Calculations on ZnTe (space group F-43m) with MACE-MPA-0 (machine-learned potential) yield a volume of 30 Å³ per atom. Experiment gives ZnTe (F-43m) a volume of 28.22 Å³/atom (diffraction).

Calculations on LuPd<sub>2</sub>Si<sub>2</sub> (space group I4/mmm) with PET-OMAD-S (machine-learned potential) yield an elastic constant C44 of 54.76 GPa, a Poisson's ratio (Hill average) of 0.357, a longitudinal speed of sound in a polycrystal of 4.586 km/s, a transverse speed of sound in a polycrystal of 2.161 km/s and an elastic Debye temperature of 285.6 K.

With PBEsol+SOC, we obtain for ordered Ge<sub>0.25</sub>Si<sub>0.75</sub> (space group P3m1) (under uniaxial strain of -0.5% in the [0001] direction) (remark: doubtful: the gap is so narrow that the bands may be inverted) a hole mass (harmonic mean over directions) of 0.205 m_e.

With mBJ, we obtain for ZnSiN<sub>2</sub> (space group R-3m) (+0.8% (0001) biaxial strain) a hole mass (harmonic mean over directions) of 0.748 m_e.